Computed values

## hexagonal caesium cadmium bromide, uniaxially strained by +1% along [11-20]
PBE+D3(BJ) results
volume: 34.3 A^3/atom
expt.: unstrained CsCdBr3 (P63mc): volume 34.87 Å³/atom (293 K, diffraction)

## BiCuO2 (Immm), -2.25% isotropic strain within the (010) plane
PBEsol results
volume: 15.8 A^3/atom

## AgAlAu2Li4 (R-3m)
PBEsol results
volume: 14.3 A^3/atom

## CuGaSSe (Cc)
PBE results
volume: 20.8 A^3/atom

## SrSi2Ge (P4/mmm), at 0.5 GPa
PBE results
volume: 20.7 A^3/atom

## ordered Hf0.75Zr0.25S2 (P2/m)
SevenNet-l3i5+D3(BJ) (machine-learned potential) results
volume: 21.8 A^3/atom

## ordered Ge0.375Si0.625 (Cm), under 2 GPa pressure
Tersoff (force field) results
volume: 20.5 A^3/atom

## Cl3PSr3 (Pm-3m)
PET-OMat-S (machine-learned potential) results
volume: 31.7 A^3/atom

## InAlAsSb (P3m1)
SevenNet-0 (machine-learned potential) results
volume: 29.9 A^3/atom

## Al3CoNiPt (Amm2)
PBEsol results
volume: 12.5 A^3/atom

## indium orthoniobate (InNbO4) (P2_1/c)
PBE results
volume: 11.7 A^3/atom
expt.: InNbO4 (P2/c): volume 11.96 Å³/atom (diffraction)

## Ga2AlB3N6 (Amm2)
PET-MAD-S 1.6+D3(BJ) (machine-learned potential) results
volume: 11.8 A^3/atom